Computed values

We ran PBEsol on Mg2ZnHgSSe3 (Pm) (remark: doubtful) and found that its mean electronic relative permittivity is 6.901 and its long-wavelength refractive index (mean over directions) is 2.627.
When Zr2AuB2(110) (Cmmm) (9.1-Å-thick slab) is calculated with HSE06 (remark: doubtful: it includes the strain energy of another functional's geometry), the surface energy is 2.67 J/m2.
We ran LDA on MgNi3(0001) (P63/mmc) (8.2-Å-thick slab) and found that its work function is 4.66 eV.
We ran HSE06 on the (100) surface of InGaAs2 (P-4m2) (18.7 Å film) and found that its ionization potential is 5.18 eV.
Experiment gives MgMoO4 (C2/m) an optical gap of 4.97 eV (the energy at which the edge's Urbach tails converge, from 100 to 500 K, by optical absorption, on a single crystal). When MgMoO4 (magnesium molybdate) (P4/nbm) is calculated with HSE03, the calculated band gap is 3.31 eV.
When a Pb-on-Ga substitution (site 1 of 3) in FeGa (R-3m) (1 out of 13) is calculated with r2SCAN+rVV10, the density of states within about 0.4 eV of the Fermi level is 0.480 states/eV per atom, the spin polarisation near the Fermi level is -61.36 %, the net spin moment of the cell is 29.84 μB and the largest spin moment on one atom is 2.644 μB.
When a Ga-on-Mn substitution in a sheet of VMn3Te8 (1 out of 9) is calculated with BEEF-vdW, the density of states within about 0.4 eV of the Fermi level is 0.501 states/eV per atom, the spin polarisation near the Fermi level is 38.28 % and the largest spin moment on one atom is 3.218 μB.
We ran r2SCAN on LiLaGe2(001) (Pnma) (16.2-Å-thick slab) and found that its mean distance to the nearest neighbour is 2.701 Å, its distance between the film's outermost nuclei is 15.04 Å and its shortest distance between two atoms is 2.530 Å.
When Ru2In3Pb (Fmmm) is calculated with GAM, the density of states within about 0.4 eV of the Fermi level is 0.625 states/eV per atom.
We ran vdW-DF-cx on Li3Ag4Au4 (Cm) (remark: doubtful: it includes the strain energy of another functional's geometry) and found that its energy of mixing from Li3Au8 and Li3Ag8 in the C2/m structure is -33.48 meV/atom.
We ran PBEsol on LiYCu2P2(10-10) (P-3m1) (6.8-Å-thick slab) and found that its surface energy is 1.71 J/m2.
When a Sb-on-Te substitution in ordered InTe0.25S0.75 (Pm) (1 out of 4) is calculated with HSE06, the calculated widest gap near the Fermi level is 1.245 eV and the calculated gap between filled and empty levels is 0.000 eV.
We ran r2SCAN on an In-on-Ge substitution in Hf2Ge (I4/mcm) (1 out of 8) and found that its lattice constant a is 6.651 Å, its lattice constant c is 5.310 Å, its mean distance from the doped site to its 10 nearest neighbours is 2.857 Å and its change in volume per atom is 2.000 %.
When Hf2Zr3Ti5Zn10 (I4mm) is calculated with r2SCAN, the formation energy is -0.25 eV/atom.
When φ-AgIn2 is calculated with WC (remark: doubtful), the density of states within about 0.4 eV of the Fermi level is 0.354 states/eV per atom.
When Ti6V6Cr2Cu (Fmmm) is calculated with PBEsol (remark: doubtful: the cell and its end members may not have kept one structure), the energy of mixing from Ti2V2Cu and Ti2V2Cr in the I4/mmm structure is 6.046 meV/atom.
When YTeBr (Pmmn) is calculated with rVV10, the calculated smallest direct gap is 1.315 eV.
When Ga2BAs3(100) (I-4m2) (3.8-Å-thick slab) is calculated with HSE06, the calculated smallest direct gap is 2.036 eV.
When a neutral Pt-on-La antisite in La2Pt4Ga3Al (P-4m2) (30-atom cell, from the pure elements) is calculated with PET-MAD-S 1.6 (machine-learned potential), the formation energy is 3.49 eV.
We ran vdW-DF3-opt2 on Zr4SiC2 (Cmcm) and found that its formation energy is -0.87 eV/atom.
When the (311) surface of L12 Pd3Sn (Pm-3m) (4.8 Å film) is calculated with r2SCAN, the surface energy is 1.44 J/m2.
When Nb substituting for Te (site 2 of 2) in Ag2Te2O7 (Imma) (1 in 8) is calculated with TM, the density of states within about 0.4 eV of the Fermi level is 0.338 states/eV per atom.
We ran r2SCAN on a (10-10) film of Y6MnSn2 (about 14 Å thick, orientation given in the ordered crystal's axes, with lead in place of the outermost tin) and found that its magnetic moment is 0.03 μB/atom.
We ran HSE06 on AgZn2Ga (P4/mmm) and found that its calculated band gap is 0.00 eV.
When the (110) surface of LiTaRuSi (F-43m) (6.4 Å film) is calculated with r2SCAN+SOC, the surface energy is 2.29 J/m2.
We ran PBEsol on LuBiO3 (Pnma) and found that its hole mass (harmonic mean over directions) is 1.526 m_e, its shear modulus (Hill average) is 62.84 GPa, its Young's modulus (Hill average) is 163.7 GPa, its Poisson's ratio (Hill average) is 0.302 and its longitudinal speed of sound in a polycrystal is 4.685 km/s.
In experiments on Ag3AsS4 (Pmn21), a = 7.801, b = 6.973, c = 6.567 Å (diffraction, on the paper's own axes). When Ag3AsS4 (silver thioarsenate) (Pmn21) is calculated with PBEsol, the lattice constant a is 7.738 Å, the lattice constant b is 6.869 Å and the lattice constant c is 6.541 Å.
When the (001) surface of SrPd5Bi2 (Immm) (17.2 Å film) is calculated with PBEsol, the work function is 4.25 eV.
We ran MACE-MPA-0 (machine-learned potential) on a Pd-on-Ru substitution in LaRuSi2 (P21/m) (1 out of 8) and found that its substitution energy is 0.11 eV.
When the neutral B interstitial in Ti4NiAl7 (Immm) (relative to the pure elements, supercell of 36 atoms) is calculated with r2SCAN, the formation energy is 0.46 eV.
When B substituting for N (site 6 of 7) in HfZr5TiN7 (Cm) (1 in 21) is calculated with PBEsol, the density of states within about 0.4 eV of the Fermi level is 0.326 states/eV per atom.
When TiRh6Al5 (Cmmm) is calculated with PET-MAD-S 1.6 (machine-learned potential), the formation energy is -1.13 eV/atom.